DFT results

B2 CoAl [Pm-3m], +0.5% biaxial strain in the (001) plane by GGA-PBE -> mass density 6.119 g cm⁻³, average nearest-neighbor distance 2.474 Å, shortest Co nearest-neighbour distance 2.474 Å, longest center-to-vertex distance in the Co coordination polyhedron 2.474 Å, ε_⊥ (normal to the (001) plane) -0.399 % [expt.: unstrained CoAl (Pm-3m): density 6.04 g/cm³ (given as specific gravity)]
ordered Hf0.5Zr0.5N [P-6m2, No. 187] by GGA-PBE -> mass density 10.38 g cm⁻³, average nearest-neighbor distance 2.279 Å, lattice parameter along the a axis 3.171 Å, length of lattice vector c 5.472 Å, average nearest-neighbor distance at the 6-coordinate Zr site 2.299 Å
InAl2As3 [P3m1, No. 156] by GGA-PBEsol -> mass density 4.428 g cm⁻³, average nearest-neighbor distance 2.482 Å, lattice parameter along the a axis 4.112 Å, length of lattice vector c 10.08 Å, average nearest-neighbor distance at the 4-coordinate As site 2.520 Å
Lu2ScAlO6 [P4/mmm, No. 123] by GGA-PBE -> mass density 7.558 g cm⁻³, average nearest-neighbor distance 2.031 Å, lattice parameter along the a axis 3.867 Å, length of lattice vector c 7.607 Å, average nearest-neighbor distance at the 12-coordinate Lu site 2.720 Å
Re2SSe3 [P3m1] by PBE+D3(BJ) -> mass density 9.708 g cm⁻³, average nearest-neighbor distance 2.482 Å, lattice parameter along the a axis 3.159 Å, length of lattice vector c 12.69 Å, average nearest-neighbor distance at the 6-coordinate Re site 2.501 Å
BN [P63/mmc], started as NiAs type by rev-vdW-DF2 -> mass density 3.798 g cm⁻³, average nearest-neighbor distance 1.757 Å, lattice parameter along the a axis 2.496 Å, length of lattice vector c 4.023 Å, minimum B–neighbor distance d_min 1.757 Å [expt.: BN (cubic, F-43m): density 3.48 g/cm³ (theoretical full density)]
CoRh [P-6m2, No. 187] by GGA-PBE -> mass density 10.45 g cm⁻³, average nearest-neighbor distance 2.602 Å, lattice parameter along the a axis 2.659 Å, length of lattice vector c 4.203 Å, average nearest-neighbor distance at the 12-coordinate Rh site 2.631 Å
B5N3P2 [R3m] by GGA-PBEsol -> mass density 3.272 g cm⁻³, average nearest-neighbor distance 1.645 Å, lattice parameter along the a axis 2.818 Å, length of lattice vector c 34.99 Å, average nearest-neighbor distance at the 4-coordinate P site 1.850 Å
ZrGe2O6 [C222, No. 21] by GGA-PBE -> mass density 3.102 g cm⁻³, average nearest-neighbor distance 1.776 Å, lattice parameter along the a axis 5.493 Å, cell parameter along the b axis 10.30 Å, length of lattice vector c 6.289 Å, average nearest-neighbor distance at the 4-coordinate Zr site 1.956 Å
NdCoNi2B4 [Pm, No. 6] by GGA-PBE -> mass density 7.145 g cm⁻³, average nearest-neighbor distance 1.995 Å, lattice parameter along the a axis 4.127 Å, cell parameter along the b axis 3.089 Å, length of lattice vector c 6.634 Å, conventional-cell β 91.29 deg
Al2YLuO6 [Pm, No. 6] by GGA-PBE -> mass density 5.857 g cm⁻³, average nearest-neighbor distance 1.938 Å, lattice parameter along the a axis 5.903 Å, cell parameter along the b axis 3.403 Å, length of lattice vector c 6.165 Å, conventional-cell β 108.6 deg
Zn5S3Se2 [Imm2] by GGA-PBE -> mass density 5.051 g cm⁻³, average nearest-neighbor distance 2.395 Å, lattice parameter along the a axis 3.518 Å, cell parameter along the b axis 17.72 Å, length of lattice vector c 6.127 Å, average nearest-neighbor distance at the 6-coordinate Zn site 2.691 Å
B2 YCu by r²SCAN -> mass density 6.097 g cm⁻³, average nearest-neighbor distance 2.999 Å, lattice parameter along the a axis 3.463 Å, average nearest-neighbor distance at the 8-coordinate Y site 2.999 Å [expt.: a = 3.476 Å (CsCl type, 298 K)]
ferroelectric LiTaO3 [R3c, No. 161], started as Cc by GGA-PBE -> mass density 7.225 g cm⁻³, average nearest-neighbor distance 1.956 Å, lattice parameter along the a axis 5.193 Å, length of lattice vector c 13.93 Å, minimum Ta–neighbor distance d_min 1.929 Å [expt.: density 7.45 g/cm³ (trigonal, single crystal, 298 K), a = 5.152, c = 13.777 Å (ferroelectric R3c, 300 K, hexagonal setting, powder XRD)]
skutterudite IrSb3 by r²SCAN -> mass density 9.127 g cm⁻³, average nearest-neighbor distance 2.636 Å, lattice parameter along the a axis 9.327 Å, average nearest-neighbor distance at the 4-coordinate Sb site 2.781 Å [expt.: density 9.35 g/cm³ (skutterudite, 298 K, X-ray density), a = 9.251 Å (skutterudite)]
Na2ZnGeO4 [Pmm2, No. 25] by GGA-PBEsol -> mass density 4.892 g cm⁻³, average nearest-neighbor distance 2.031 Å, lattice parameter along the a axis 2.913 Å, cell parameter along the b axis 4.293 Å, length of lattice vector c 6.732 Å, average nearest-neighbor distance at the 6-coordinate Zn site 2.126 Å
BaMgGe [F-43m, No. 216] by GGA-PBEsol -> mass density 4.083 g cm⁻³, average nearest-neighbor distance 3.139 Å, lattice parameter along the a axis 7.250 Å, average nearest-neighbor distance at the 4-coordinate Ba site 3.139 Å [expt.: BaMgGe (anti-PbFCl type, P4/nmm): density 4.54 g/cm³ (directly measured density)]
VTaO4 [P-4m2, No. 115] by GGA-PBE -> mass density 8.014 g cm⁻³, average nearest-neighbor distance 1.988 Å, lattice parameter along the a axis 3.459 Å, length of lattice vector c 5.124 Å, average nearest-neighbor distance at the 4-coordinate V site 2.008 Å
LaFeGe [P-62m, No. 189] by GGA-PBEsol -> mass density 7.160 g cm⁻³, average nearest-neighbor distance 2.719 Å, lattice parameter along the a axis 7.000 Å, length of lattice vector c 4.384 Å, average nearest-neighbor distance at the 15-coordinate La site 3.331 Å
ZrSnTe [P4/nmm, No. 129] by PBE+D3(BJ) -> mass density 7.871 g cm⁻³, average nearest-neighbor distance 2.980 Å, lattice parameter along the a axis 4.050 Å, length of lattice vector c 8.684 Å, average nearest-neighbor distance at the 8-coordinate Sn site 2.964 Å [expt.: density 7.826 g/cm³ (tetragonal, calculated from X-ray cell), a = 4.061, c = 8.705 Å (single crystal, 300 K, single-crystal X-ray diffraction)]
Hg6SeS2Te3 [P31m, No. 157] by GGA-PBEsol -> mass density 7.871 g cm⁻³, average nearest-neighbor distance 2.631 Å, lattice parameter along the a axis 7.630 Å, length of lattice vector c 7.237 Å, average nearest-neighbor distance at the 4-coordinate Hg site 2.708 Å
InSbSe3 [C2/m, No. 12] by r2SCAN+D3(BJ) -> mass density 6.025 g cm⁻³, average nearest-neighbor distance 2.752 Å, lattice parameter along the a axis 19.16 Å, cell parameter along the b axis 3.979 Å, length of lattice vector c 6.900 Å, conventional-cell β 96.97 deg [expt.: InSbSe3 (α, orthorhombic): density 6.07 g/cm³]
ordered Mg0.75Zn0.25S [P4/mmm, No. 123] by LDA -> mass density 3.347 g cm⁻³, average nearest-neighbor distance 2.519 Å, lattice parameter along the a axis 3.603 Å, length of lattice vector c 10.19 Å, average nearest-neighbor distance at the 6-coordinate S site 2.547 Å
NaCl-type ScBi by r²SCAN -> mass density 7.755 g cm⁻³, average nearest-neighbor distance 3.007 Å, lattice parameter along the a axis 6.014 Å, average nearest-neighbor distance at the 6-coordinate Bi site 3.007 Å [expt.: a = 5.954 Å (NaCl type, X-ray diffraction)]
TaC [P63/mmc, No. 194], started as wurtzite by GGA-PBEsol -> mass density 12.45 g cm⁻³, average nearest-neighbor distance 2.129 Å, lattice parameter along the a axis 3.688 Å, length of lattice vector c 4.370 Å, minimum Ta–neighbor distance d_min 2.129 Å [expt.: TaC (Fm-3m): density 14.48 g/cm³ (theoretical density)]
antifluorite Rb2S [Fm-3m, No. 225] by GGA-PBEsol -> mass density 2.984 g cm⁻³, average nearest-neighbor distance 3.323 Å, lattice parameter along the a axis 7.673 Å, average nearest-neighbor distance at the 8-coordinate S site 3.323 Å [expt.: density 2.912 g/cm³ (given as specific gravity), a = 7.65 Å]
ErZrC4 [Pmmm, No. 47] by GGA-PBEsol -> mass density 8.311 g cm⁻³, average nearest-neighbor distance 1.887 Å, lattice parameter along the a axis 2.705 Å, cell parameter along the b axis 3.682 Å, length of lattice vector c 6.148 Å, average nearest-neighbor distance at the 12-coordinate Zr site 2.409 Å
spinel Co3S4, +0.75% biaxial strain in the (110) plane by GGA-PBE -> mass density 5.019 g cm⁻³, average nearest-neighbor distance 2.170 Å, shortest Co nearest-neighbour distance 2.133 Å, longest center-to-vertex distance in the Co coordination polyhedron 2.265 Å, ε_⊥ (normal to the (110) plane) -0.725 % [expt.: unstrained Co3S4 (linnaeite, Fd-3m): density 4.85 g/cm³ (calculated from X-ray cell)]
SrMgI4 [R-3m] by rev-vdW-DF2 -> mass density 4.488 g cm⁻³, average nearest-neighbor distance 2.995 Å, lattice parameter along the a axis 5.983 Å, length of lattice vector c 22.18 Å, average nearest-neighbor distance at the 2-coordinate Sr site 3.214 Å
SrAl2Ga2 [P-3m1] by GGA-PBE (remark: doubtful: the k-mesh, or the interpolation on it, may be too coarse) -> mass density 3.760 g cm⁻³, average nearest-neighbor distance 2.765 Å, lattice parameter along the a axis 4.215 Å, length of lattice vector c 8.065 Å, average nearest-neighbor distance at the 4-coordinate Ga site 2.673 Å
epsilon-FeSi by GGA-PBEsol -> mass density 6.517 g cm⁻³, average nearest-neighbor distance 2.261 Å, lattice parameter along the a axis 4.406 Å, average nearest-neighbor distance at the 4-coordinate Fe site 2.286 Å [expt.: density 6.162 g/cm³ (X-ray), a = 4.49 Å (B20, powder, mechanically alloyed, formed alongside B2 Fe(Al,Si))]
Cu3Au-type PtCu3 by GGA-PBE -> mass density 12.35 g cm⁻³, average nearest-neighbor distance 2.637 Å, lattice parameter along the a axis 3.730 Å, average nearest-neighbor distance at the 12-coordinate Pt site 2.637 Å [expt.: a = 3.682 Å (ordered Cu3Au type)]